DFT results

Formula & Symmetry & Case & measured & Method & Remark & Result \\
\hline
Cs2Ge2Cl3Br3 & Cm & +2.25% shear strain between [001] and [010] & - & revPBE & - & theoretical direct band gap 0.247 eV \\
CuHgO2 & P3m1 & - & - & LDA & - & mean density of states in a window of roughly ±0.2 eV centred on EF 0.753 states/eV per atom; ⟨vF⟩ 2.020 10⁵ m/s \\
hexagonal In2SeS & P-6m2 & at 0.5 GPa & - & PBE0@PBE & - & theoretical direct band gap 1.745 eV \\
rhombohedral TaZrC2 & R-3m & - & - & PBEsol & without LO-TO splitting & highest-frequency Γ mode without LO–TO splitting 695 cm^-1 \\
trigonal Mg5HgTe6 & P3m1 & - & - & PET-OMat-S (machine-learned potential) & - & average volume per atom 35.0 Å³ per atom \\
hexagonal LiMg7 & P-6m2 & - & - & LDA & - & average volume per atom 21.1 Å³ per atom \\
trigonal In2HfZrSi2 & P-3m1 & at 2 GPa & - & PBE & - & unit-cell parameter a 4.782 angstrom; lattice parameter c 5.790 angstrom; ρ_calc 8.044 g/cm^3; average nearest-neighbor distance 2.806 angstrom; shortest bond length from Si to its first coordination sphere 2.761 angstrom; longest Si–X distance (X = first-shell neighbor) 3.136 angstrom \\
CdF2 & P6222 & - & CdF2 (C1 (fluorite), Fm-3m): formation enthalpy -700.4 kJ/mol (298.15 K) & PBEsol+D3(BJ) & doubtful: it relaxed to a cell whose proportions differ from the given one's by over 8% & E_form -1.79 eV/atom \\
RuCuAl2 & Amm2 & - & - & PET-OMat-S (machine-learned potential) & - & average volume per atom 13.4 Å³ per atom \\
tetragonal ScInN2 & P4/mmm & +1% uniaxial strain along [110] & - & r²SCAN & without LO-TO splitting & highest-frequency Γ mode without LO–TO splitting 530 cm^-1 \\
tetragonal HgPbTe2 & P4/mmm & - & - & vdW-DF2 & - & average volume per atom 37.0 Å³ per atom \\
cubic aluminum antimonide & - & -1% uniaxial strain along [111] & unstrained AlSb (zincblende, F-43m): smallest direct gap 2.3 eV (295 K, critical point E0, electroreflectance) & HSE06 & - & theoretical direct band gap 2.313 eV \\
rhombohedral Cu5Ge2 & R-3m & - & - & MACE-MPA-0 (machine-learned potential) & - & E_form 0.06 eV/atom \\
rhombohedral Bi2Te3 (bismuth telluride) & R-3m & - & highest zone-centre phonon 138.7 cm⁻¹ (rhombohedral tetradymite-type, single crystal, 15 K, polarized Raman) & PBE+D3 & without LO-TO splitting & highest-frequency Γ mode without LO–TO splitting 140 cm^-1 \\
rhombohedral FeCrO3 & R32 & - & - & PBE & - & total magnetic moment per atom 0.00 μB per atom \\
TaNbSe5 & P2/m & - & - & PBEsol & - & mean density of states in a window of roughly ±0.4 eV centred on EF 0.627 states/eV per atom \\